At the PBEsol level, Au₂LiN [P4/mmm, no. 123] shows a lowest optical-branch frequency at the BZ center (negative for an imaginary mode) of -97.71 cm-1.
At the PBE+U level, Ti₂FeLaO₆ [I4̄2m, no. 121] shows a net spin moment of 0.4 μB/atom.
At the TPSS level, WTi3O8 [C2/m] (remark: doubtful: it includes the strain energy of another functional's geometry) shows a formation energy of -2.7 eV/atom.
At the LDA level, HfSiO₄ [Cmmm, no. 65] shows an average electron effective mass of 0.54 mₑ.
At the PBEsol+SOC level, a sheet of Zn2NBr (+1% biaxial strain in its plane) shows a CBM depth below vacuum of 3.9 eV.
At the PET-OMAD-S (machine-learned potential) level, Hf3Zr3RuN7 [I4mm] shows a modulus of rigidity (Hill average) of 142.2 GPa, a Young's modulus (Voigt–Reuss–Hill average) of 358.7 GPa, an elastic stiffness c11 of 440.5 GPa, an elastic stiffness c12 of 210.2 GPa, an elastic stiffness c13 of 108.7 GPa and an elastic stiffness c33 of 520.9 GPa.
According to rigid-ion Morse (force field), SnSiO₄ [Cmmm, no. 65] (at 8 GPa) has a lowest optical-branch frequency at the BZ center (negative for an imaginary mode) of -181.9 cm-1.
According to PBE, SnGeO₄ [Cmmm, no. 65] ((001) in-plane biaxial strain of +2%, no out-of-plane cell relaxation) (remark: without LO-TO splitting) has a highest phonon wavenumber at q = 0 (without LO–TO splitting) of 698 cm-1.
At the r²SCAN level, SnCuAg₂ [Pmm2, no. 25] shows a volume of 17 Å³/atom.
According to PBE, FePO4 [Cmcm] (+2% biaxial strain in the (001) plane) has a longest O–neighbour distance in the first coordination sphere of 1.579 Å and an εzz (z normal to the (001) plane) of -1.454 %.
According to r²SCAN, SnGeSi [P3m1] (-2% uniaxial strain along [11-20]) has a density of states within about 0.2 eV of the Fermi energy of 0.021 states/eV per atom, a strain energy of 3.599 meV atom⁻¹ and a stress along the uniaxial loading direction (positive for tension) of -2.276 GPa.
According to LDA, In2GaTe2Se [P3m1] (-1.5% biaxial strain in the (0001) plane) has a density of states within about 0.2 eV of the Fermi energy of 0.397 states/eV per atom.
At the rev-vdW-DF2 level, Pb2SSe [P4/mmm] shows an energy per atom referenced to the Amm2 structure of -38.33 meV atom⁻¹.
At the PBEsol level, Ti₂CsCP [P4mm, no. 99] shows a crystallographic density Dx of 3.793 g/cm^3, a mean nearest-neighbour (NN) spacing of 2.373 Å, an a-axis length of 4.044 Å, a c of 7.273 Å and a mean first-shell distance at the Cs site of 3.159 Å.
According to PET-OMAD-S (machine-learned potential), NbTaSi [P3m1, no. 156] has an elastic stiffness c44 of 86.73 GPa, a Poisson's ratio (Hill) of 0.353, a polycrystalline longitudinal sound velocity of 4.968 km s⁻¹, a vt (polycrystal) of 2.367 km s⁻¹ and a θD from the mean sound velocity of 306.7 K.
At the PBE level, PbSnBa₂O₆ [Fm3̄m, no. 225] (remark: without LO-TO splitting) shows a highest phonon wavenumber at q = 0 (without LO–TO splitting) of 666 cm-1.
According to HSE06, Li₂AuAsSe₄ [P4̄2m, no. 111] (lattice fixed to that of AuLi₂AsS₄) (remark: doubtful: the step to a band edge, which was taken from another method's bands, may not hold here) has a computed band gap of 0.7 eV.
At the PBEsol level, HfTiSi2 [Pmn21] (+1% uniaxial strain along [100]) shows an a-axis length of 3.724 Å, a unit-cell parameter b of 6.612 Å, a c of 5.092 Å, a crystallographic density Dx of 7.484 g/cm^3, a mean nearest-neighbour (NN) spacing of 2.521 Å and a shortest bond length from Hf to its first coordination sphere of 2.655 Å.
According to PBEsol, a 2D sheet of GaNaSeTe has a density of states within about 0.2 eV of the Fermi energy of 1.089 states/eV per atom.
At the PBEsol level, Ni₂Ta₃Si [Fd3̄m, no. 227] (at 7.5 GPa) shows a volume of 14 Å³/atom.
At the PBEsol level, In₂PAs [P4̄m2, no. 115] (+2.25% (001) biaxial strain) (remark: without LO-TO splitting) shows a highest phonon wavenumber at q = 0 (without LO–TO splitting) of 291 cm-1.
According to r²SCAN, VTaTiSi₆ [P2, no. 3] has a volume of 14 Å³/atom.
According to PBEsol, low quartz (SiO₂) (+0.75% (0001) biaxial strain) has a strain energy of 0.075 meV atom⁻¹ and an average of the two in-plane principal stresses (tension taken as positive) of 0.543 GPa.
At the PET-OMat-S (machine-learned potential) level, scheelite-type SiZrO₄ (at 3 GPa) shows an enthalpy relative to the P4̄m2 phase of -512.1 meV atom⁻¹.
According to PBEsol, GaInSb₂ [P3m1, no. 156] has a formation energy of -0.1 eV/atom.
According to PBEsol, AlSbP2Cl2 [P2/m] has a volume of 22 Å³/atom.
At the PBE+SOC level, Sn3Si2C3 [Pm] (remark: doubtful: it includes the strain energy of another functional's geometry) shows a formation energy of 0.6 eV/atom.
According to r²SCAN, alpha-NaOH [Cmcm] has an average electron effective mass of 0.50 mₑ.
At the CHGNet 0.3.0 (machine-learned potential) level, CuO [P4₂/mmc, no. 131] (remark: without LO-TO splitting) shows a highest phonon wavenumber at q = 0 (without LO–TO splitting) of 409 cm-1. As measured, CuO (monoclinic (tenorite), C2/c) has a highest zone-centre phonon of 625 cm⁻¹ (powder, 300 K, Raman spectroscopy).
At the PET-OMat-S (machine-learned potential) level, HgTe [F-43m] shows a modulus of rigidity (Hill average) of 17.59 GPa, a Young's modulus (Voigt–Reuss–Hill average) of 45.35 GPa, an elastic stiffness c11 of 50.36 GPa, an elastic stiffness c12 of 28.53 GPa, an elastic stiffness c44 of 24.22 GPa and a Poisson's ratio (Hill) of 0.289. Measurements on it find a shear modulus of 14.7 GPa, a Young's modulus of 39.4 GPa (290 K, Hill average from single-crystal stiffnesses), a C11 of 54.8 GPa (zincblende, 290 K), a C12 of 36.6 GPa (zinc blende, 300 K), a C44 of 21.1 GPa (single crystal) and a Poisson's ratio of 0.344 (isotropic average of measured elastic constants).
According to PBE, a 2D sheet of SnHfZr₂Te₈ (in-plane strain: +1.6%, biaxial) has a density of states within about 0.2 eV of the Fermi energy of 0.329 states/eV per atom, a strain energy of 3.920 meV atom⁻¹ and a mean normal membrane stress (tension positive) of 0.812 N/m.
According to PBEsol, NiFe [C2/m] (+1.5% biaxial strain in the (001) plane) has a density of states within about 0.2 eV of the Fermi energy of 0.860 states/eV per atom, a Fermi-surface average of vF of 2.990 10⁵ m/s, a near-EF spin polarization of -60.96 %, a highest spin moment of any atom of 2.557 μB and an average of the two in-plane principal stresses (tension taken as positive) of 4.414 GPa. When unstrained Fe0.5Ni0.5 (alloy, Fm-3m) is measured, the ordered moment is 2.6 μB (for Fe, neutron diffraction and magnetometry).